DFT results

Task: estimate the PBEsol result for a neutral Sb-site vacancy in trigonal In<sub>2</sub>GaAs<sub>2</sub>Sb (space group P3m1, trigonal) (calculated in a cell of 24 atoms).
Answer: N(E) within ~0.4 eV of E<sub>F</sub> 0.178 states/eV per atom

Task: estimate the r2SCAN+rVV10 result for a (11-20)-oriented rhombohedral magnesium silicon nitride surface (space group R-3m, rhombohedral) (5.7 Å thick film).
Answer: VBM depth below vacuum 4.88 eV

Task: estimate the PBEsol result for tetragonal potassium tantalate (space group P4mm, tetragonal).
Answer: unit-cell edge length a 3.990 Å, lattice parameter c 3.990 Å, mass per unit volume 7.008 g/cm3, ⟨d<sub>NN</sub>⟩ 2.158 Å and average bond length from Ta to its 6 closest atoms 1.995 Å
Experiment gives KTaO3 (cubic perovskite, Pm-3m) a density of 7.012 g/cm³.

Task: estimate the PBE+D3(BJ) result for monoclinic BiSbSeTe<sub>2</sub> (space group C2/m, monoclinic).
Answer: unit-cell edge length a 19.84 Å, b 4.242 Å, lattice parameter c 7.357 Å, mass per unit volume 7.187 g/cm3, ⟨d<sub>NN</sub>⟩ 2.996 Å and β (conventional cell) 97.08 degrees

Task: estimate the PBEsol result for a Pb dopant on an As site (site 2 of 2) in orthorhombic Nb<sub>3</sub>AsP<sub>2</sub> (space group Imm2, orthorhombic) (x_Pb = 25%).
Answer: N(E) within ~0.4 eV of E<sub>F</sub> 0.338 states/eV per atom

Q: What does PBEsol give for a (001)-oriented A15 tantalum surface (5.9 Å thick film)?
A: The surface formation energy is 2.99 J/m2.
When Ta (Im-3m) is measured, the mean surface energy is 2.5 J/m² (solid at melting point).

Task: estimate the r²SCAN result for a neutral Ti-site vacancy in trigonal HfTiSe<sub>4</sub> (space group P-3m1, trigonal) (calculated in a cell of 24 atoms).
Answer: N(E) within ~0.4 eV of E<sub>F</sub> 0.366 states/eV per atom

Task: estimate the LDA result for monoclinic yttrium tantalate (space group P2<sub>1</sub>, monoclinic) (remark: doubtful: it includes the strain energy of another functional's geometry).
Answer: formation energy per atom -3.60 eV atom⁻¹
As measured, YTaO4 (M' monoclinic, P2/c) has a formation enthalpy of -2067 kJ/mol (powder, 298 K, oxide melt solution calorimetry with literature oxide enthalpies).

Task: estimate the PBE result for a (11-20)-oriented trigonal HfTiSi<sub>2</sub>C<sub>4</sub> surface (space group P3m1, trigonal) (4.9 Å thick film).
Answer: surface formation energy 1.74 J/m2

Task: estimate the LDA result for the (10-11) surface of PtCu4 (space group R-3m) (6.7 Å film).
Answer: N(E) within ~0.2 eV of E<sub>F</sub> 0.420 states/eV per atom

Q: What does PBE+SOC give for a (101)-oriented slab of RuNi (≈8-Å-thick layer, film plane {111} in the underlying cubic frame, outermost Ni exchanged for Ag)?
A: The calculated electronic band gap is 0.00 eV.

Task: estimate the PBEsol result for a (110)-oriented B2 cobalt aluminide surface (space group Pm-3m, cubic) (12.0 Å thick film).
Answer: N(E) within ~0.2 eV of E<sub>F</sub> 0.508 states/eV per atom

Q: What does HSE06@PBE give for a (10-10)-oriented gallium nitride surface (5.6 Å thick film)?
A: The VBM depth below vacuum is 6.58 eV.
Experimentally, GaN (P63mc) has an ionisation energy of 7.5 eV (p-type; sum of electron affinity and band gap).

Task: estimate the PBE result for tetragonal Sn<sub>2</sub>AsP (space group P4/mmm, tetragonal).
Answer: bulk modulus B<sub>0</sub> 68 GPa

Task: estimate the PBEsol result for a (100)-oriented orthorhombic Nb<sub>3</sub>V surface (space group Pmma, orthorhombic) (9.6 Å thick film).
Answer: surface formation energy 2.54 J/m2

Q: What does PET-OMat-S (machine-learned potential) give for a (100)-oriented orthorhombic PdNiGeSi surface (space group Pmn2<sub>1</sub>, orthorhombic) (10.1 Å thick film)?
A: The surface formation energy is 1.20 J/m2.

Q: What does rev-vdW-DF2 give for a nanosheet of trigonal Ge<sub>2</sub>PbC<sub>3</sub> (space group P3m1, trigonal) (thickness of 2 layers)?
A: The N(E) within ~0.2 eV of E<sub>F</sub> is 0.174 states/eV per atom.

Q: What does PBEsol give for cubic Zr<sub>4</sub>C<sub>3</sub>N (space group Pm-3m, cubic)?
A: The unit-cell edge length a is 4.643 Å.

Task: estimate the MACE-MPA-0 (machine-learned potential) result for TiNbGe2 (space group Cmmm).
Answer: formation energy per atom -0.35 eV atom⁻¹

Q: What does optB88-vdW give for monoclinic Y<sub>6</sub>Sc<sub>4</sub>InGaN<sub>12</sub> (space group C2/m, monoclinic) (remark: doubtful: it includes the strain energy of another functional's geometry)?
A: The excess enthalpy over a mechanical mixture of P2/m Y<sub>3</sub>Sc<sub>2</sub>InN<sub>6</sub> and P2/m Y<sub>3</sub>Sc<sub>2</sub>GaN<sub>6</sub> is 1.066 meV per atom.

Q: What does PW91 give for a neutral Ti vacancy in Ni2TiAl (space group Fm-3m) (32-atom cell)?
A: The N(E) within ~0.4 eV of E<sub>F</sub> is 0.766 states/eV per atom.

Task: estimate the MACE-MPA-0 (machine-learned potential) result for a neutral Te-on-Se antisite in a sheet of Bi2Te2Se (under -1% of biaxial strain in its plane, 35-atom cell, from the pure elements).
Answer: ΔE<sub>f</sub> 0.48 eV

Task: estimate the PBE result for tetragonal LaSiGeTaO<sub>8</sub> (space group I-4m2, tetragonal) (remark: doubtful: it includes the strain energy of another functional's geometry).
Answer: formation energy per atom -2.55 eV atom⁻¹

Task: estimate the rev-vdW-DF2 result for a sheet of BAs (space group P63/mmc) (1 layer).
Answer: energy of cleavage 0.32 J/m2